V$_{2}$Ti$_{4}$ZrN$_{7}$ (R3m)
functional: SevenNet-l3i5 (machine-learned potential)
average volume per atom: 9.7 Å^3/atom

AlGaO$_{3}$ (R32), ordered R32 structure with 12% unlike-atom pairs
functional: DFT (PBEsol)
average volume per atom: 9.1 Å^3/atom

Ta3V3GaGe (R3), +1.5% biaxial strain in the (10-10) plane
functional: PET-MAD-S 1.6 (machine-learned potential)
average volume per atom: 15.5 Å^3/atom

BiSbSe2Cl2 (P21/m)
functional: PBE+D3
average volume per atom: 28.4 Å^3/atom

Al$_{2}$NiTa (I$\bar{4}$m2), uniaxially strained by -4.5% along [001]
functional: optB86b-vdW
average volume per atom: 14.4 Å^3/atom

hexagonal dicobalt germanide (P6$_{3}$/mmc)
functional: DFT (r2SCAN)
average volume per atom: 11.2 Å^3/atom

mercury sulfide (P3$_{2}$21)
functional: DFT (PBE)
average volume per atom: 28.2 Å^3/atom
experiment: volume 23.55 Å³/atom (diffraction)

Al$_{3}$Sc$_{2}$GaN$_{6}$ (Amm2)
functional: DFT (PBEsol)
average volume per atom: 9.6 Å^3/atom

RuPt$_{5}$Ge$_{2}$Si (Pm), (100)-plane biaxial strain: +2%
functional: DFT (PBE)
average volume per atom: 15.6 Å^3/atom

VTi (P$\bar{6}$m2)
functional: MS2
average volume per atom: 15.3 Å^3/atom

Be$_{2}$LiSiGe (P4/nmm), (001)-plane biaxial strain: -1.5%
functional: MACE-MPA-0 (machine-learned potential)
average volume per atom: 14.0 Å^3/atom

ScGeSe$_{2}$I (I$\bar{4}$m2)
functional: DFT (r2SCAN)
average volume per atom: 30.4 Å^3/atom

Bi$_{2}$Cd$_{2}$AuAg (R3m), (0001)-plane biaxial strain: +1%
functional: SevenNet-l3i5 (machine-learned potential)
average volume per atom: 26.3 Å^3/atom

rhombohedral double perovskite TaBiBa$_{2}$O$_{6}$, uniaxially strained by +2% along [1$\bar{1}$00]
functional: DFT (PBE)
remark: doubtful: the cells may differ in a second way, such as a distortion that only some of them made, so their differences needn't come from the stated change
average volume per atom: 16.2 Å^3/atom

Zn$_{2}$Hg$_{3}$MgO$_{6}$ (P3m1)
functional: vdW-DF-cx
average volume per atom: 14.5 Å^3/atom

Pb$_{2}$Pd (I4/mcm), 1 GPa
functional: EAM (force field)
remark: doubtful: it relaxed to a cell whose proportions differ from the given one's by over 8%
average volume per atom: 24.7 Å^3/atom
experiment: Pb2Pd (I4/mcm) at ambient pressure: volume 22.95 Å³/atom (diffraction)

layered perovskite MgRb$_{2}$F$_{4}$
functional: DFT (PBEsol)
average volume per atom: 16.1 Å^3/atom

2H-WSSe (P63mc), -2% biaxial strain in the (0001) plane
functional: optB88-vdW
average volume per atom: 19.1 Å^3/atom

MnS (F-43m), at 2 GPa
functional: MACE-MPA-0 (machine-learned potential)
average volume per atom: 21.3 Å^3/atom
experiment: MnS (F-43m) at ambient pressure: volume 21.95 Å³/atom (diffraction)

Ga$_{2}$TeS (P4/mmm)
functional: DFT (PBEsol)
average volume per atom: 21.2 Å^3/atom

CsSb$_{2}$Se$_{4}$ (P$\bar{1}$), (001)-plane biaxial strain: +3%
functional: DFT (PBEsol)
average volume per atom: 30.9 Å^3/atom

Cd$_{4}$Te$_{3}$Se (P$\bar{4}$3m), (111)-plane biaxial strain: +0.5%
functional: bond-order (force field)
average volume per atom: 32.5 Å^3/atom

Sn$_{4}$S$_{3}$Se$_{2}$Te$_{3}$ (Pm)
functional: PBE+D3(BJ)
average volume per atom: 26.6 Å^3/atom

CuAu-I AlGaAs$_{2}$
functional: RPBE
average volume per atom: 24.4 Å^3/atom